AlPd₄YMg₂ (112̄0) surface (R3̄m, no. 166), 6.8 Å film / GGA-PBEsol / surface energy 1.2 J/m^2
BiSn₂Sb₃Te₈ (Cm, no. 8), neutral tellurium self-interstitial (Teᵢ), 42-atom cell, from the pure elements / HSE (remark: doubtful: it includes the strain energy of another functional's geometry) / E_f 1.3 eV
Al₈Mo₂Ti (Cm, no. 8), magnesium incorporated on the titanium sublattice (MgTi), 1 in 5 / r²SCAN / DOS within ~0.4 eV of EF 0.378 states/eV per atom
Zn₃Cu₂Sc₂ (100) surface (C2/m, no. 12), 4.2 Å film / vdW-DF3-opt1 / work function Φ 3.7 eV
Rh₃BSn (100) surface (I4/mcm, no. 140), 8.6 Å film / r²SCAN / average nearest-neighbour interatomic distance 2.147 Å / vertical distance between the film's topmost and bottommost nuclei 7.624 Å / minimum nearest-neighbour distance 1.921 Å
Li2BaCd2Ge2 (R-3m), In substituting for Ge, 1 in 8 / r²SCAN / energy of substitution 0.6 eV
Rh₄LaSr₂Sb₃ (P4̄m2, no. 115) / OFR2 / DOS within ~0.4 eV of EF 0.658 states/eV per atom
monoclinic zinc diarsenide, nickel incorporated on the zinc sublattice (NiZn) (site 1 of 2), 1 in 8 / GGA-PBEsol (remark: doubtful) / energy of substitution 0.5 eV
triiron silicide (Fm3̄m, no. 225) / GGA-PBEsol / DOS within ~0.4 eV of EF 0.925 states/eV per atom / spin polarization around the Fermi energy 19.74 % / largest on-site spin moment 2.485 μB; vs experiment: ordered moment = 1.35 μB (DO3 ordered, for Fe, polarized neutron diffraction)
PdPt₄Zr (010) surface (Cmcm, no. 63), 17.8 Å film / GGA-PBEsol / DOS within ~0.2 eV of EF 0.733 states/eV per atom
Nb5B2P (Fmmm) / r2SCAN+D3(BJ)-ATM+SOC / DOS within ~0.4 eV of EF 0.261 states/eV per atom
Nb2AuC (R-3m) / HSEsol / DOS within ~0.4 eV of EF 0.401 states/eV per atom
SnNiNb (F4̄3m, no. 216), neutral niobium monovacancy (VNb), 24-atom cell, from the pure elements / GGA-PBEsol / E_f -1.0 eV
Hf₅Si₄ (P4₁2₁2, no. 92), tin incorporated on the silicon sublattice (SnSi) (site 1 of 2), 1 in 16 / HISS / DOS within ~0.4 eV of EF 0.395 states/eV per atom
KCrS2 (P-3m1), (10-10) surface, 9.3 Å film / SCAN+rVV10 / largest on-site spin moment 3.028 μB
Y2Pd3ZnSi4 (P-4m2), Ag substituting for Pd (4-fold site), 1 in 12 / HSE / DOS within ~0.4 eV of EF 0.265 states/eV per atom